Calculated properties

* Ba2TiSnO6 [P4mm, no. 99], -1% (001) biaxial strain: DFT (PBE) volume 13.9 Å³/atom
* Pb4Sn2Ta2O13 [Imm2]: SevenNet-l3i5 (machine-learned potential) formation energy -1.92 eV/atom
* Sc2O3 [R-3c], -1% uniaxial strain along [0001]: DFT (PBEsol) lowest optical phonon at the zone centre (negative if imaginary) 208.9 cm⁻¹, mean electronic relative permittivity 4.835, long-wavelength refractive index (mean over directions) 2.199, birefringence (extraordinary less ordinary index) -0.091 [expt.: unstrained Sc2O3 (Ia-3): electronic permittivity = 3.96 (square of refractive index); unstrained Sc2O3 (cubic, Ia-3): refractive index = 1.964]
* Zn3WS6 [Fm-3m, no. 225]: DFT (PBE) volume 21.4 Å³/atom
* PbSiGe2 [P3m1, no. 156], in the SnSiGe2 lattice: DFT-LDA calculated band gap 0.00 eV
* LaLuGeI2, ultrathin sheet, in-plane strain: +2.4%, biaxial: PET-MAD-S 1.6+D3(BJ) (machine-learned potential) energy relative to the unstrained cell 7.884 meV/atom, mean in-plane stress, positive in tension 1.665 N/m
* HfO2 [P42/nmc], +3% biaxial strain in the (110) plane: DFT (PBE) energy relative to the unstrained cell 21.29 meV/atom, mean in-plane stress, positive in tension 9.699 GPa
* Ca3SiO [Imma, no. 74], +2% (001) biaxial strain: DFT (PBE) lattice constant a 6.807 Å, lattice constant b 9.631 Å, lattice constant c 6.643 Å, density 2.506 g/cm³, mean distance to the nearest neighbour 2.531 Å, shortest distance from Ca to its first shell of neighbours 2.389 Å [expt.: Ca3SiO (Imma): a = 6.668, b = 9.43, c = 6.668 Å (single crystal, 295 K, single-crystal XRD, on the paper's own axes)]